DFT results

With v2-sregTM, we obtain for NiEr2BaO5 [Immm, no. 71] a density of states within about 0.2 eV of the Fermi energy of 0.600 states/eV per atom, a degree of spin polarisation around EF of -75.77 % and a maximum spin magnetic moment on a single atom of 2.933 μ_B. Measurements on NiEr2BaO5 (Immm) find an ordered moment of 7.9 μB (for Er, 4 K, neutron powder diffraction).